Simulation summary

With r²SCAN+rVV10, we obtain for Hf2S2SnTe6Zr [P2/m] (constrained to the Hf2TiSnTe6S2 lattice) an average nearest-neighbor distance ⟨dNN⟩ of 2.710 Å and an average of the 6 shortest interatomic distances from the Zr site of 2.684 Å.

With r2SCAN, we obtain for Fe4SiGe3 [Cm] (no spin) (remark: doubtful: it includes the strain energy of another functional's geometry) a relative energy vs. the run started from ferromagnetic order of 362.0 meV per Fe atom.

Calculations on As2BrClSr4 [P1] with PBEsol (remark: doubtful: it relaxed to a cell whose proportions differ from the given one's by over 8%) yield a ΔEf of -1.67 eV atom⁻¹.

Calculations on InNZr2 [P6_3/mmc] (ε_biax = -0.8% in the (0001) plane) with r²SCAN+rVV10 yield a theoretical energy gap of 0.00 eV.

With PBEsol, we obtain for AlCaIrZr [F-43m] (remark: doubtful) a conduction-band effective mass of 0.92 m₀.

Calculations on Hg4PbS5 [I4/mmm] with r²SCAN+rVV10 yield a density of electronic states g(E) within roughly 0.2 eV on either side of the Fermi level of 0.251 states/eV per atom.

Calculations on AlAs8Ga4In3 [Pm] with HSE06 yield a theoretical lowest direct bandgap of 0.699 eV and an optical transition energy (median) of 4.442 eV.

With PBEsol, we obtain for In4GaBN6 [P3] a mean atomic volume of 12.8 A^3/atom.

With EAM (force field), we obtain for MoTa2W4 [R-3m] an elastic constant C44 of 114.7 GPa, a νH of 0.299, a longitudinal acoustic velocity (polycrystalline average) of 4.933 km/s, a transverse acoustic velocity vT in polycrystalline form of 2.644 km/s and a ΘD (elastic) of 346.2 K.

With HSE06, we obtain for F4K2O2Os [C2/m] a D_calc of 4.462 g cm⁻³ and a lattice angle β of the conventional cell of 92.92 deg.

With MS0, we obtain for Sr3Al2O6 (tristrontium aluminate) [I4/mmm] (ε_biax = -1.2% in the (100) plane) a conduction-band effective mass of 0.62 m₀.

Calculations on V3Cr3Ge2 [R32] with PET-OMat-S (machine-learned potential) yield a lowest Γ-point phonon frequency excluding acoustic modes (imaginary reported as negative) of 147.8 cm⁻¹.

With PET-OMat-S (machine-learned potential), we obtain for Ga2In3Lu3Ni [P-62m] a lowest Γ-point phonon frequency excluding acoustic modes (imaginary reported as negative) of 81.83 cm⁻¹.

With LDA, we obtain for Ca2CuO4Sr [Cmmm] a ΔEf of -2.32 eV atom⁻¹.

Calculations on AlC2SeTi4 [P-6m2] with rSCAN yield a density of electronic states g(E) within roughly 0.2 eV on either side of the Fermi level of 0.250 states/eV per atom.

With LDA, we obtain for AlIn4P4Sb [Imm2] (2 GPa) (remark: doubtful) a directional harmonic mean hole mass ⟨1/mh*⟩⁻¹ of 0.123 m₀.

With CHGNet 0.3.0 (machine-learned potential), we obtain for SbSc5 [Cmmm] (2 GPa) a mean atomic volume of 22.6 A^3/atom.

Calculations on CaNi3Si2 [P6/mmm] (ε_biax = +2% in the (10-10) plane) with PBEsol yield a density of electronic states g(E) within roughly 0.2 eV on either side of the Fermi level of 0.634 states/eV per atom, a strain energy of 9.269 meV atom⁻¹ and a half-trace of the in-plane stress tensor (compression negative) of 5.279 GPa.

Calculations on Cu2ZnSnS4 [I-4] with r²SCAN-L yield a theoretical lowest direct bandgap of 0.344 eV.

Calculations on fcc argon with HSEsol yield a theoretical energy gap of 10.17 eV. Measurements on it find a band gap of 14.2 eV (exciton series limit in absorption and reflection).

Calculations on As3Ga2In2Sb [Fmm2] with r2SCAN yield a unit cell dimension a of 8.454 Å, a b of 8.492 Å, a unit-cell parameter c of 12.06 Å, a D_calc of 5.488 g cm⁻³ and an average nearest-neighbor distance ⟨dNN⟩ of 2.545 Å.

With r2SCAN, we obtain for ordered In0.8Ga0.2P [I-4] an elastic constant C13 of 54.92 GPa, an elastic constant C33 of 105.5 GPa, an elastic constant C44 of 50.08 GPa, a νH of 0.275, a HV (empirical estimate) of 5.731 GPa and a longitudinal acoustic velocity (polycrystalline average) of 5.141 km/s.

Calculations on PbBi2S4 [R-3m] (-2% biaxial strain in the (0001) plane) with r²SCAN+rVV10 yield a strain energy of 6.720 meV atom⁻¹ and a half-trace of the in-plane stress tensor (compression negative) of -2.063 GPa.

With revTPSS, we obtain for NaTiS2 (sodium titanium disulfide) [P-3m1] a mean atomic volume of 18.0 A^3/atom. As measured, NaTiS2 (R-3m) has a volume of 17.87 Å³/atom (diffraction).